SnSiO4 (#65), (001) biaxial strain, ε = -2% | SCAN | electron band mass: 0.30 m_e
GeBi2Se2Te2, sheet, +1% uniaxial strain in its plane, at right angles to a shortest lattice vector | GGA-PBE (remark: doubtful) | work function: 4.52 eV
HfZrTi2S8 (#10) | optB88-vdW | volume per atom: 21.0 Å³ per atom
CdPbTe2 (#156), keeping the CdHgTe2 lattice | GGA-PBE (remark: doubtful: the gap is so narrow that the bands may be crossed or inverted) | calculated smallest valence-to-conduction band gap at the same k-point: 0.895 eV
V5B2Si T2 phase, +1.6% biaxial strain parallel to (100), zero out-of-plane strain | PET-OMat-S (machine-learned potential) | strain energy: 9.201 meV per atom | avg. in-plane stress (+ = tension): 7.917 GPa
ThCr2Si2-type LaCo2P2 (#139), keeping the SrCo2P2 lattice | GGA-PBEsol | calculated bandgap: 0.00 eV; vs measured: unstrained LaCo2P2 (I4/mmm): band gap = 0 eV (a metal, no gap)
WZrS4, two-dimensional structure, +0.5% in-plane uniaxial strain perpendicular to the shortest lattice vector | GGA-PBEsol | work function: 6.10 eV
H2CdO2, two-dimensional structure, ε_biax = -2% in plane | GGA-PBEsol (remark: without LO-TO splitting) | maximum zone-center phonon frequency (no LO-TO splitting): 3780 cm⁻¹
CuO (P42/mmc), -1% uniaxial strain along [110] | r²SCAN | D(E) averaged from about 0.2 eV below to about 0.2 eV above E_F: 0.555 states/eV per atom | average Fermi velocity: 2.949 10⁵ m/s | strain energy: 0.067 meV per atom | σ (uniaxial, tension positive): -0.189 GPa
Ga2AlAs3 (#44), keeping the Ga2AlP3 lattice | PET-OMat-S (machine-learned potential) (remark: without LO-TO splitting) | maximum zone-center phonon frequency (no LO-TO splitting): 403 cm⁻¹
AgIn (#123) | DFT-LDA | D(E) averaged from about 0.2 eV below to about 0.2 eV above E_F: 0.327 states/eV per atom | average Fermi velocity: 12.55 10⁵ m/s
ZrSi2N4 (#160), (0001) biaxial strain, ε = +1.2% | HSE06@PBE | calculated bandgap: 3.34 eV
K6CSe (#166) | rSCAN | calculated bandgap: 0.00 eV
Al3PAs2 (#119), under uniaxial strain of +2.25% in the [100] direction | GW (G0W0@PBE) | calculated smallest valence-to-conduction band gap at the same k-point: 2.337 eV
AlB3N4 (Imm2), at 4 GPa | GFN1-xTB (tight binding) | volume per atom: 9.4 Å³ per atom
γ-Si3N4, P = 1.5 GPa | GGA-PBE | calculated bandgap: 3.42 eV; vs measured: Si3N4 (Fd-3m) at ambient pressure: band gap = 4.85 eV (powder, soft X-ray emission and absorption)
FeCo4Ni (#156), (0001) biaxial strain, ε = -0.5% | GGA-PBEsol | volume per atom: 10.5 Å³ per atom
ScAlN2 (#123) | GGA-PBEsol | volume per atom: 9.9 Å³ per atom
zinc-blende SiGe (F-43m), +1.6% biaxial strain in the (110) plane, other dimensions held | GW (G0W0@PBE) | calculated bandgap: 0.94 eV; vs measured: Si0.5Ge0.5 (alloy, amorphous): optical gap = 1.45 eV (film, hydrogenated a-Si,Ge:H, about 50 at.% Ge, glow discharge, Tauc plot)
In4GaP3As2 (#160), (0001) biaxial strain, ε = -2.4% | PET-MAD-S 1.6 (machine-learned potential) | strain energy: 12.37 meV per atom | avg. in-plane stress (+ = tension): -3.330 GPa
Fe (#225) | AM05 (remark: doubtful) | D(E) averaged from about 0.2 eV below to about 0.2 eV above E_F: 1.603 states/eV per atom | average Fermi velocity: 3.771 10⁵ m/s
In2SeS (Pm), Pm order with 61% unlike pairs | PET-MAD-S 1.6+D3(BJ) (machine-learned potential) | formation energy from the elements: -0.71 eV per atom
GaB3N2P2 (P-6m2) | LDA (VWN) | calculated smallest valence-to-conduction band gap at the same k-point: 0.619 eV
ScAl3N4 (Pm-3m), +1% uniaxial strain along [110] | GGA-PBEsol | density: 4.086 g/cm³ | average nearest-neighbor distance ⟨d_NN⟩: 2.086 angstrom | smallest first-neighbour distance of aluminum: 2.086 angstrom | maximum first-shell Al–neighbour separation r_max: 2.105 angstrom | mean transverse normal strain: -0.165 %